Calculated properties

At the r2SCAN meta-GGA level, Sc<sub>5</sub>As<sub>2</sub>Te<sub>4</sub> (space group P2/m, no. 10) shows a heat of formation of -1.5 eV per atom. According to r2SCAN+DMFT at 600 K, paramagnetic, with an assumed rate for phonons, SrRuO3 (space group Cmcm) has a dc resistivity ρ at T = 600 K (DMFT) of 3952 micro-ohm cm and a DFT+DMFT thermopower S(600 K) of 51 μV K⁻¹. According to Boltzmann transport with scattering in proportion to the density of states (r2SCAN's bands fitted to HSE06's, with spin-orbit coupling), LiGeTe<sub>2</sub> (space group P-1, no. 2) (temperature: 600, bands: hse06, doping: 21) has a S (n-type, 10²¹ cm⁻³, 600 K, 1/τ ∝ DOS) of 24 μV K⁻¹ and a p-type Seebeck coefficient S (p = 10²¹ cm⁻³, T = 600 K, τ⁻¹ ∝ DOS) of 26 μV K⁻¹. At the Boltzmann equation in PET-MAD, on a structure that the potential relaxed and DFT didn't level, HfZnN<sub>2</sub> (space group P3m1, no. 156) (temperature: 300) shows an average lattice thermal conductivity at room temperature from the Boltzmann transport equation with a machine-learned potential of 11.47 W/mK, a lattice thermal conductivity along the most conductive direction at room temperature from the Boltzmann transport equation with a machine-learned potential of 12.30 W/mK, a lattice thermal conductivity along the least conductive direction at room temperature (BTE, machine-learned potential) of 9.82 W/mK, an anisotropy factor κ<sub>lat</sub>(max)/κ<sub>lat</sub>(min) at room temperature from the BTE with MLIP force constants of 1.25, a Tr(κ<sub>L</sub>)/3 of the isotope-pure crystal at room temperature from the phonon Boltzmann equation with an ML interatomic potential of 11.64 W/mK and an average phonon linewidth-to-frequency ratio at room temperature from the Boltzmann transport equation with a machine-learned interatomic potential of 2.83 %. According to r2SCAN+rVV10, the (10-10) face of scandium tribromide (space group P6<sub>3</sub>/mcm, no. 193) has an ionization energy of 7.3 eV. At the Boltzmann equation in r2SCAN level, wolframite indium tantalate shows a r2SCAN BTE coherent share of κ<sub>lat</sub> at room temperature of 2.60 %, a lattice thermal conductivity anisotropy ratio κ<sub>max</sub>/κ<sub>min</sub> at room temperature (BTE, r2SCAN) of 1.68, a lattice thermal conductivity along the least conductive direction at room temperature (BTE, r2SCAN) of 9.54 W/mK, a r2SCAN average phonon linewidth-to-frequency ratio at room temperature of 1.4 % and an isotropic average of the lattice thermal conductivity tensor at room temperature (Boltzmann transport, r2SCAN meta-GGA) of 12.76 W/mK. At the full matrix elements in PBEsol, on HSE06's bands level, zinc-blende aluminium phosphide (space group F-43m, no. 216) (carriers: holes) shows a μ<sub>p</sub> (full-matrix-element calculation) of 100 cm²/Vs. Experiment gives GdBO3 (C2/c) a saturation moment per atom of 1.32 μB (powder, 2 K, magnetisation saturated in 9 T). According to r2SCAN meta-GGA, gadolinium borate (space group R-3c, no. 167) has a maximum local moment m<sub>max</sub> of 6.87 μB, a net magnetization of 0.00 T and an energy of the lowest non-ferromagnetic order relative to the ferromagnetic state of -1 meV per magnetic atom. When PdH (Fm-3m) is measured, the cohesive energy is 3.29 eV per atom. According to r2SCAN meta-GGA, PdH (space group Pbam) has a ρ of 9.99 g/cc, an atomization energy per atom of 3.27 eV per atom and an electronic DOS g(E<sub>F</sub>) of 0.215 per eV per atom. As measured, MoO3 (Pnma) has a formation enthalpy of -176.5 kcal/mol (291 K). At the r2SCAN+rVV10 level, MoO3 (space group R3m) shows a heat of formation of -2.1 eV per atom. Measurements on Ge (diamond, Fd-3m) find a thermal conductivity of 58.6 W/(m K). At the Boltzmann equation in r2SCAN level, 4H-germanium shows a r2SCAN BTE coherent share of κ<sub>lat</sub> at room temperature of 0.44 %, a lattice thermal conductivity anisotropy ratio κ<sub>max</sub>/κ<sub>min</sub> at room temperature (BTE, r2SCAN) of 1.19, a lattice thermal conductivity along the least conductive direction at room temperature (BTE, r2SCAN) of 38.93 W/mK, a ⟨Γ/ω⟩ (phonon BTE, r2SCAN, 300 K) of 0.43 % and an average lattice thermal conductivity at room temperature (r2SCAN) of 43.9 W/mK. At the HSE06 hybrid DFT level, CuAl$_3$SiAs$_4$Se (space group P1, #1) (temperature: 300) shows a κ<sub>L</sub>,c (300 K, BTE, HSE06) of 11.49 W/mK. According to HSE06 hybrid DFT, ScSbO<sub>4</sub> (space group P2/c, no. 13) has a computed minimum direct band gap of 4.80 eV. At the r2SCAN meta-GGA level, InMgPbNaSe<sub>4</sub> (space group P2/m, no. 10) shows a net magnetization of 0.0 μB per atom. According to r2SCAN meta-GGA, Mg<sub>5</sub>B<sub>6</sub>O<sub>2</sub> (space group R-3m, no. 166) has a ρ of 2.93 g/cc, a decomposition energy ΔE<sub>d</sub> (compound minus competing phases) of 32 meV per atom, an atomization energy per atom of 4.96 eV per atom and an electronic DOS g(E<sub>F</sub>) of 0.14 per eV per atom. At the HSE06 hybrid DFT level, Pd<sub>3</sub>MnO<sub>8</sub> (space group R-3m, no. 166) shows a computed minimum direct band gap of 3.21 eV, a computed E<sub>g</sub> (with SOC) of 3.20 eV, a ρ of 5.65 g/cc and a decomposition energy ΔE<sub>d</sub> (compound minus competing phases) of 127 meV per atom. According to r2SCAN meta-GGA, Cs2NaSbF6 (space group Fm-3m) has a heat of formation of -2.8 eV per atom. At the HSE06 hybrid DFT level, GeSiB2As4O13 (space group P1) shows a clamped-ion dielectric permittivity ε(∞) of 2.41, a frequency of the lowest Γ-point optical mode of 44 cm-1 and a max. Gamma-point phonon frequency (incl. LO/TO splitting) of 1389 cm-1. According to r2SCAN meta-GGA, cubic Sc$_3$HgO (space group Pm$\bar{3}$m) has a ρ of 6.87 g/cc, a decomposition energy ΔE<sub>d</sub> (compound minus competing phases) of -81 meV per atom, an atomization energy per atom of 4.71 eV per atom and an electronic DOS g(E<sub>F</sub>) of 0.44 per eV per atom. At the r2SCAN meta-GGA level, K2NaTlZn6O8 (space group P21) shows a heat of formation of -1.5 eV per atom. According to HSE06+D3, Sb<sub>2</sub>OSe<sub>2</sub> (space group C2/m, no. 12) has a computed minimum direct band gap of 1.31 eV, a computed E<sub>g</sub> (with SOC) of 1.19 eV, a ρ of 6.28 g/cc and a decomposition energy ΔE<sub>d</sub> (compound minus competing phases) of 8 meV per atom. At the r2SCAN meta-GGA level, Ca<sub>4</sub>Cu<sub>3</sub>NiV<sub>4</sub>O<sub>20</sub>H<sub>4</sub> (space group P-1, no. 2) shows a ρ of 3.90 g/cc, a decomposition energy ΔE<sub>d</sub> (compound minus competing phases) of -1 meV per atom and an atomization energy per atom of 5.27 eV per atom. According to MPB, on r2SCAN with the gap of HSE06, lanthanum magnesium titanate (space group P2<sub>1</sub>/c, no. 14) has a shortest wavelength with anomalous dispersion in a waveguide of 584 nm. According to r2SCAN+U, V2WO6 (space group P321) has a net magnetization of 0.4 μB per atom.